With PET-MAD-S 1.6 (machine-learned potential), we obtain for ordered Sn0.5Ge0.2Si0.3 in R3m a lowest q = 0 optical phonon frequency ν_opt (minus sign if imaginary) of 30.88 cm-1.
Calculations on Hg2ZnTe3 in C2 with DFT-r2SCAN yield a lowest q = 0 optical phonon frequency ν_opt (minus sign if imaginary) of 26.29 cm-1.
With SevenNet-0 (machine-learned potential), we obtain for K4AsF in R-3m (remark: doubtful: it relaxed to a cell whose proportions differ from the given one's by over 8%) a lowest q = 0 optical phonon frequency ν_opt (minus sign if imaginary) of -132.3 cm-1.
Calculations on LaYAl2O6 in R32 (+1.2% biaxial strain in the (0001) plane) with DFT-PBEsol yield a lowest q = 0 optical phonon frequency ν_opt (minus sign if imaginary) of -76.95 cm-1, a mean high-frequency relative permittivity of 4.505, a direction-averaged n(0) of 2.123 and a birefringence Δn (ne − no) of -0.042.
With DFT-PBEsol, we obtain for rutile TiO2 in P4_2/mnm (+0.5% biaxial strain in the (001) plane) (remark: doubtful: two programs disagree under PBEsol) a lowest q = 0 optical phonon frequency ν_opt (minus sign if imaginary) of 42.45 cm-1.
With PET-OMat-S (machine-learned potential), we obtain for In5PAs2Sb2 in R3m a lowest q = 0 optical phonon frequency ν_opt (minus sign if imaginary) of 25.83 cm-1.
With DFT-r2SCAN, we obtain for SrAg2Si2 in I4/mmm a lowest q = 0 optical phonon frequency ν_opt (minus sign if imaginary) of 86.62 cm-1.
With SevenNet-l3i5 (machine-learned potential), we obtain for Bi3TiAl2O9 in P4/mmm a lowest q = 0 optical phonon frequency ν_opt (minus sign if imaginary) of -124.2 cm-1.
In the lab, unstrained AlP (F-43m) shows an electronic permittivity of 7.54. In the lab, unstrained AlP (zincblende, F-43m) shows a refractive index of 3 (298 K). With DFT-PBEsol, we obtain for zinc blende AlP (-0.8% uniaxial strain along [110]) a lowest q = 0 optical phonon frequency ν_opt (minus sign if imaginary) of 435.7 cm-1, a mean high-frequency relative permittivity of 8.332 and a direction-averaged n(0) of 2.886.
With DFT-PBEsol, we obtain for Ge3SnO8 in C2/m a lowest q = 0 optical phonon frequency ν_opt (minus sign if imaginary) of 134.1 cm-1.
With DFT-PBEsol, we obtain for BiTaSe4 in Cmmm a lowest q = 0 optical phonon frequency ν_opt (minus sign if imaginary) of -79.72 cm-1.
Calculations on FeCoPt2B4 in Pm with SevenNet-l3i5 (machine-learned potential) (remark: doubtful: it relaxed to a cell whose proportions differ from the given one's by over 8%) yield a lowest q = 0 optical phonon frequency ν_opt (minus sign if imaginary) of 61.05 cm-1.